Formula, Symmetry, Case, Theory, Remark, Calculated energy gap [eV], experimental value
ilmenite-type manganese metastannate, R-3, ε_biax = -0.75% in the (0001) plane, DFT (r2SCAN), doubtful, 1.00, -
ordered Sr0.5Ca0.5O, Pnma, -, DFT (r2SCAN), -, 3.66, -
Ga3AlP4, Amm2, "+2% biaxial strain in the (001) plane, other dimensions held", PBEsol+D3, -, 1.33, -
ordered InP0.4As0.6, Imm2, -, HSEsol, -, 0.62, "InP0.4As0.6 (alloy, F-43m): band gap = 0.79 eV (film, 77 K, photoluminescence)"
NbPtSe2Te2, P2/m, -, vdW-DF2, -, 0.00, -
KScZr2O6 (potassium scandium zirconium oxide), Pmm2, -, PBE+U, -, 3.67, -
Sr2HfSnO6, P4/mcc, -, MS2, -, 4.08, -
TiO2 (titanium(IV) oxide), P4_2/nmc, -, DFT-PBEsol, -, 2.45, TiO2 (phase not stated): band gap = 3.2 eV
Sc5In2N7, C2/m, C2/m order with 33% unlike pairs, DFT-PBE, -, 0.69, -
BiInGa2O6, R-3, R-3 order with 0% unlike pairs, DFT (LDA), -, 2.57, -
Ca2TiRuO6 (calcium titanium ruthenium oxide), P4/mmm, lattice fixed to that of Sr2TiRuO6, hybrid DFT (HSE06), -, 0.00, -
rutile germanium(IV) oxide, P4_2/mnm, ε_biax = -1.2% in the (001) plane, HSE06@PBE, -, 3.56, "unstrained GeO2 (rutile, P42/mnm): band gap = 4.68 eV (10 K, optical absorption)"
Cd3Mg3S4Se2, P3m1, -, revTPSS, -, 1.41, -
SnPbGe2P2As2, Cm, -, DFT-PBEsol, -, 0.00, -
W5N6 (tungsten nitride), P6_3/mcm, -, WC, -, 0.00, -
Zr3Si3N8, Pm, -, DFT-PBE, -, 1.95, -